Simulation summary

## Ti₂Si₅C₅Sn₂ (No. 160)
DFT-PBEsol results
formation energy: 0.4 eV/atom

## PdTiSi₂ (No. 123), (001) biaxial strain, ε = +2%
MACE-MPA-0 (machine-learned potential) results
energy relative to the unstrained cell: 4.580 meV/atom
mean in-plane stress, positive in tension: 2.464 GPa

## Nb7Co (Pm-3)
N12-SX results
density of states within about 0.2 eV of the Fermi level: 0.694 states/eV per atom

## Al₅Ti₄Pt (No. 83)
DFT (LDA) results
density of states within about 0.2 eV of the Fermi level: 0.619 states/eV per atom

## Ge₄Si₅C₃ (No. 6), P = 8 GPa
DFT (r2SCAN) results
volume: 15 Å³/atom

## C₄HN₅ (No. 14)
rVV10 results
volume: 12 Å³/atom
experiment: volume = 12.72 Å³/atom (200 K, diffraction)

## orthorhombic PbCsBr₃
hybrid DFT (HSE06) results
formation energy: -1.5 eV/atom

## MoNb₂S₈ (No. 12)
DFT (r2SCAN) results
mean distance from the S site to its first shell of neighbours: 2.410 Å